r²SCAN gives Ag_{Ca} in calcium stannate [R-3] (substitution level 1/8) a net spin magnetization integrated over the cell of 1 μ_B and a max. atomic spin moment m_s of 0.399 μ_B. HSE06 gives Rb2CaCdF6 [Fm-3m] a calculated widest gap in the density of states around E_F of 7.183 eV and a calculated energy gap between occupied and unoccupied states of 7.183 eV. r²SCAN gives neutral Ti_{Zr} (site 1 of 3) in N6 Ti1 Zr5 [P-3m1] (supercell size: 36 atoms) an average nearest-neighbor outward relaxation at the defect site of -0.054 Å and a maximum host-atom displacement of 0.093 Å. LDA gives the (100) surface of Ni4 Sn6 Y1 [I-42m] (d_slab = 10.1 Å) a density of states within about 0.2 eV of the Fermi energy of 0.558 states/eV per atom. HSE06 predicts that the (010) surface of Mo2 Nb3 Ru1 [Cmmm] (d_slab = 6.7 Å) has a density of states within about 0.2 eV of the Fermi energy of 0.711 states/eV per atom. When undoped Sr2SnO4 (Cmce) is measured, the optical gap is 4.6 eV (roughly, at an unstated temperature, by optical absorption). HSE06 predicts that Re substituting for Sn in Sr2SnO4 [P42/ncm] (1 in 4) (remark: doubtful) has a calculated widest gap in the density of states around E_F of 2.300 eV. PBEsol gives the (11-20) surface of KCd2Zn2As3 [R-3m] (6.3 Å film) a VBM depth below vacuum of 4.4 eV. r²SCAN predicts that Ge_{Ta} in cubic perovskite potassium tantalate (substitution level 1/7) has a substitution energy of 7.4 eV.